PET-MAD, harmonic, on a structure that the potential relaxed and DFT didn't run on CuNbO4 (space group P21/m) finished: MLIP-predicted lowest ω_opt(Γ) (< 0 if imaginary) = 132 1/cm, highest Γ-point phonon frequency without LO-TO splitting (machine-learning potential) = 743 1/cm, lowest phonon frequency at cell-doubling wavevectors from a machine-learning potential (negative if imaginary) = 25 1/cm, largest imaginary phonon frequency from a machine-learning potential (given as negative, 0 if none) = 0 1/cm, MLIP maximum phonon frequency = 932 1/cm, MLIP-predicted mean phonon wavenumber = 391 1/cm
r2SCAN+U+rVV10 run on MnFeO2(OH) (space group Cmc21) finished: volume = 10 Å^3/atom
r2SCAN run on ZnIrMoS4 (space group Imm2) finished: maximum local magnetic moment = 1.42 μ_B, μ0M = 0.00 T
r2SCAN+rVV10 run on La2MgPtSe5 (space group Cc) finished: mass per unit volume = 6.49 g/cc, formation energy ΔEcp relative to the most competing phases = 52 meV per atom, crystal binding energy relative to isolated atoms = 4.99 eV per atom
r2SCAN run on LaCmAu2 (space group Pbcm) finished: mass per unit volume = 12.26 g/cc, formation energy ΔEcp relative to the most competing phases = 5 meV per atom, crystal binding energy relative to isolated atoms = 4.49 eV per atom, electronic DOS g(EF) = 0.60 per eV per atom
PBEsol+DMFT at 600 K with a fixed double counting, paramagnetic run on Lu5ZrMnCo9Si2 (space group P3m1), double counting: fixed, bands: pbesol, kelvin: 600 finished: DMFT gap in the paramagnetic phase = 0.0 eV, ratio of the DMFT effective mass to the band mass = 1.67, DMFT Sommerfeld coefficient per mole of formula units = 78.1 mJ/(mol K²), long-lived local magnetic moment (DMFT) = 1.75 μ_B, instantaneous local moment from dynamical mean-field theory = 2.61 μ_B
a learned potential, on a structure that the potential relaxed and DFT didn't run on Ti5Si3 (pentatitanium trisilicide) (space group Pnma) finished: MLIP-relaxed volume (no DFT relaxation) = 15.57 Å^3/atom, E_f (MLIP energy and geometry, not DFT-relaxed) = -0.647 eV per atom, ML-potential decomposition energy (negative if stable, structure relaxed by the potential and not by DFT) = 83 meV per atom [lab value: Ti5Si3 (P63/mcm): volume = 15.57 Å³/atom (diffraction), formation enthalpy = -138.5 kcal/mol (298 K)]
r2SCAN run on BaYCuO3 (space group P21/c) finished: volume = 18 Å^3/atom
r2SCAN run on Zn4SnGe4As6Te (110) surface (space group F-43m) finished: γ_surf = 0.6 J m-2
r2SCAN+rVV10 run on CaLa2ZrSe6 (space group Pnnm) finished: ΔEf = -2.1 eV per atom
r2SCAN run on CaMnGeO5 (space group C2/c) finished: calculated band gap = 1.9 eV
r2SCAN+U run on SrMnO2(SO4) (space group P21/m) finished: ΔEf = -2.1 eV per atom